Simulation summary

At the r2SCAN level, AsLiSe₂ [Pca2₁, No. 29] shows an E_f of -0.61 eV/atom.

According to HSE06, BiCsF₇In [Amm2, No. 38] has an E_f of -2.63 eV/atom.

In the lab, BHO2 (phase not stated) shows a formation enthalpy of -794.25 kJ/mol (298.15 K). According to r2SCAN+rVV10, BHO₂ [P3₂, No. 145] has an E_f of -1.97 eV/atom.

According to r2SCAN, Cs₂HgSnTe₄ [I4̄2m, No. 121] has an E_f of -0.73 eV/atom.

At the PBEsol level, Sc2Co8Ni13B6 [Fm-3m] shows an E_f of -0.35 eV/atom.

According to r2SCAN+U+rVV10, BrCl₅CrMn₂ [Cm, No. 8] has an E_f of -1.46 eV/atom.

At the r2SCAN level, LiRh2Bi [Fm-3m] shows an E_f of -0.29 eV/atom.

At the r2SCAN level, Li₂O₃Sn [C2/m, No. 12] shows an E_f of -2.06 eV/atom.

According to r2SCAN, Co₁₆Re₆Si₇ [Fm3̄m, No. 225] has an E_f of -0.15 eV/atom.

At the PBE level, IrTh [Pnma, No. 62] shows an E_f of -0.97 eV/atom.

According to r2SCAN+U, Cs₂Mn₂O₉Se₂ [R3m, No. 160] has an E_f of -1.52 eV/atom.

At the r2SCAN+rVV10 level, K₂S₂Zn [Ibam, No. 72] shows an E_f of -1.27 eV/atom.

According to r2SCAN, Tl4PbTe3 [I4/mcm] has an E_f of -0.41 eV/atom.

According to r2SCAN, H₅N₂Na [Cc, No. 9] has an E_f of -0.36 eV/atom.

At the r2SCAN level, CsCuTe [Cmcm, No. 63] shows an E_f of -0.64 eV/atom.

At the PBE level, Ca₂NPbSm [P4/mmm, No. 123] shows an E_f of -0.91 eV/atom.

At the rev-vdW-DF2 level, 2H-TaTe₂ [P6₃/mmc, No. 194] shows an E_f of -0.31 eV/atom.

At the r2SCAN+rVV10 level, ClCuH₃O₃Zn [P2₁/m, No. 11] shows an E_f of -1.16 eV/atom.

At the r2SCAN+U level, Ag₂CrO₆Re [R3̄, No. 148] shows an E_f of -1.41 eV/atom.

At the r2SCAN+rVV10 level, Cl₃CuRb [Pbcn, No. 60] shows an E_f of -1.44 eV/atom.

At the r2SCAN+U level, CsI₃V [P6₃/mmc, No. 194] shows an E_f of -1.21 eV/atom.

According to r2SCAN, Fe₂Li₈Pd₉ [P3̄m1, No. 164] has an E_f of -0.34 eV/atom.

According to PBE, Ca₃IMg₂N₃ [R3m, No. 160] has an E_f of -0.89 eV/atom.

According to r2SCAN+rVV10, CsSrBr2Cl [Cmcm] has an E_f of -2.43 eV/atom.

At the r2SCAN+rVV10 level, BaRuO2N [Cmcm] shows an E_f of -1.36 eV/atom.

According to r2SCAN+U, MnO₈RuSr₄ [Cmmm, No. 65] has an E_f of -2.60 eV/atom.

Experiment gives P (red) a formation enthalpy of -17.6 kJ/mol (298.15 K). According to r2SCAN+rVV10, P [I4/mmm, No. 139] has an E_f of 0.24 eV/atom.

At the r2SCAN level, Al₂BaNaSi₂ [P3̄m1, No. 164] shows an E_f of -0.25 eV/atom.

At the r2SCAN+U level, Cl₅CoMo [Cmcm, No. 63] shows an E_f of -1.17 eV/atom.

At the r2SCAN+rVV10 level, FeNiP [P4/nmm, No. 129] shows an E_f of -0.42 eV/atom.

Measurements on MoO5Pb2 (C2/m) find a formation enthalpy of -1274 kJ/mol (298.15 K, solution calorimetry). At the r2SCAN level, MoO₅Pb₂ [P4mm, No. 99] shows an E_f of -1.70 eV/atom.

At the r2SCAN+U level, Fe₅Na₄O₁₀ [P1̄, No. 2] shows an E_f of -1.71 eV/atom.